Calculated properties

Measurements on O3 Sc2 (Ia-3) find a volume of 11.80 Å³/atom (diffraction). With MACE-MPA-0+D3(BJ) (machine-learned potential), we obtain for monoclinic O3 Sc2 (C2/m) a cell volume per atom of 12.1 A^3/atom.
With HSE06+D3(BJ), we obtain for monoclinic Br1 Ca1 O1 (C2/m) a cell volume per atom of 20.8 A^3/atom.
Calculations on rhombohedral Au1 In1 Pd1 (R3̄m) with HSE06 yield a cell volume per atom of 19.3 A^3/atom.
With PBEsol, we obtain for hexagonal Cs1 La1 O2 (P6₃/mmc) a cell volume per atom of 20.5 A^3/atom.
Calculations on hexagonal Cu2 Ga3 La1 (P6/mmm) ((101̄0)-plane biaxial strain: +1.6%) with TM yield a cell volume per atom of 17.2 A^3/atom.
With rMS-RPBEl, we obtain for La2PtCuP2 (P-6m2) a cell volume per atom of 20.8 A^3/atom.
With r2SCAN+rVV10, we obtain for tetragonal Ir1 Ni1 (P4/mmm) a cell volume per atom of 12.3 A^3/atom.
Calculations on tetragonal ordered Ba₀.₂₅Ca₀.₇₅O (P4/mmm) with PBEsol yield a cell volume per atom of 15.7 A^3/atom.
With r2SCAN, we obtain for orthorhombic K2 O2 Pd1 (Immm) a cell volume per atom of 16.1 A^3/atom.
Calculations on CuAu-ordered GaAlAs2 (P-4m2) (at 4 GPa) with HSE06 yield a cell volume per atom of 21.8 A^3/atom.
Calculations on In6PSb5 (C222) with HSE06 yield a cell volume per atom of 33.3 A^3/atom.
Calculations on monoclinic Ca2 Se1 Sn1 Te2 (C2/m) with HSE06 yield a cell volume per atom of 30.8 A^3/atom.
With HSE06, we obtain for rhombohedral Co1 F6 Ir1 (R3̄) (under 3 GPa pressure) a cell volume per atom of 12.2 A^3/atom.
Calculations on trigonal Al1 As1 Ga1 Sb1 (P3m1) with MS2 yield a cell volume per atom of 25.7 A^3/atom.
Calculations on orthorhombic Cd5 Li1 Pd2 (Cmmm) with PET-OMat-S (machine-learned potential) yield a cell volume per atom of 18.6 A^3/atom.
Calculations on hexagonal As1 La2 Ni2 P1 (P6̄m2) with LDA yield a cell volume per atom of 18.8 A^3/atom.
With PET-OMat-S (machine-learned potential), we obtain for trigonal Be2 Cd1 Se6 Zn3 (P3m1) a cell volume per atom of 22.4 A^3/atom.
With optB86b-vdW, we obtain for hexagonal Ag1 Si1 Sr1 (P6₃/mmc) a cell volume per atom of 24.9 A^3/atom.
As measured, unstrained Te1 Zn1 (F-43m) has a volume of 28.08 Å³/atom (diffraction). With LDA, we obtain for cubic Te1 Zn1 (F4̄3m) ((001)-plane biaxial strain: -1%) a cell volume per atom of 26.5 A^3/atom.
Calculations on NaCl-type MgSe ((001)-plane biaxial strain: -3%) with WC yield a cell volume per atom of 19.4 A^3/atom.
When unstrained Ti2Pd (I4/mmm) is measured, the volume is 16.00 Å³/atom (diffraction). With MS-B86bl, we obtain for C11b Ti₂Pd ((100)-plane biaxial strain: -1.5%) a cell volume per atom of 15.8 A^3/atom.
With vdW-DF3-opt2, we obtain for tetragonal As1 B4 Bi3 (I4̄2m) a cell volume per atom of 18.8 A^3/atom.
As measured, unstrained Nb3Rh (Pm-3n) has a volume of 16.73 Å³/atom (diffraction). With MS1, we obtain for A15 Nb₃Rh ((111)-plane biaxial strain: +1%) a cell volume per atom of 17.0 A^3/atom.
With r2SCAN, we obtain for ZnO2 (Pa-3) (-1.5% biaxial strain in the (001) plane) a cell volume per atom of 9.5 A^3/atom.
With r2SCAN, we obtain for orthorhombic Al3 As1 In1 P2 Sb1 (Amm2) a cell volume per atom of 24.4 A^3/atom.
With PBEsol, we obtain for rhombohedral Al5 As3 In2 Sb4 (R3m) (under 3 GPa pressure) a cell volume per atom of 26.6 A^3/atom.
With r2SCAN, we obtain for tetragonal Ag1 In4 Ni1 (P4/mmm) (under 1.5 GPa pressure) a cell volume per atom of 21.2 A^3/atom.
With r2SCAN, we obtain for Ge5SSe3Te (R3m) (+1% biaxial strain in the (0001) plane) a cell volume per atom of 24.1 A^3/atom.
Calculations on tetragonal Sc1 Y2 Zn1 (P4/mmm) with HSE06 yield a cell volume per atom of 26.5 A^3/atom.
With HSE06, we obtain for rhombohedral Al2 In3 P1 Sb4 (R3m) a cell volume per atom of 30.7 A^3/atom.
Calculations on Mg2Hg3Se3Te2 (R3m) (-1.5% biaxial strain in the (0001) plane) with HSE06 yield a cell volume per atom of 30.1 A^3/atom.
When Ge1 Te1 (Fm-3m) is measured, the volume is 27.27 Å³/atom (diffraction). Calculations on orthorhombic Ge1 Te1 (Cmcm) with HSE06+D3(BJ) yield a cell volume per atom of 28.9 A^3/atom.